- orthorhombic MgHgZnTe$_3$ [C222$_1$, No. 20]: PBE0@PBE calculated band gap 2.29 eV
- triclinic SnGeSi$_2$O$_8$ [P1, No. 1], +1.5% axial strain along [001] at fixed cross-section: PBE calculated band gap 3.19 eV
- NiAs-type MoN [P63/mmc], +2.25% shear strain between [1-100] and [11-20]: PBE calculated band gap 0.00 eV; vs measured: unstrained MoN (hexagonal, ordered, P63mc): band gap = 0 eV (a metal, no gap)
- trigonal ordered In$_{0.5}$Ga$_{0.5}$N [P3m1, No. 156]: GW (G0W0 from PBE) calculated band gap 0.53 eV; vs measured: In0.5Ga0.5N (alloy, wurtzite, P63mc): band gap = 1.75 eV (film, 295 K, optical absorption)
- orthorhombic PbHfS$_3$ [Pnma, No. 62], -0.5% [010] uniaxial strain: HSE06@PBE calculated band gap 2.38 eV
- tetragonal ordered Zr$_{0.5}$Hf$_{0.5}$O$_2$ [P$\bar{4}$m2, No. 115], under 3 GPa: r²SCAN calculated band gap 4.86 eV
- BiSb$_5$Se$_9$, freestanding sheet, uniaxial ΔL/L$_0$ = +2.4% along the in-plane direction orthogonal to a shortest lattice vector: WC calculated band gap 0.36 eV
- orthorhombic Hf$_3$SiO$_8$ [Immm, No. 71], +1.6% [010] uniaxial strain: HSE06@PBE calculated band gap 4.65 eV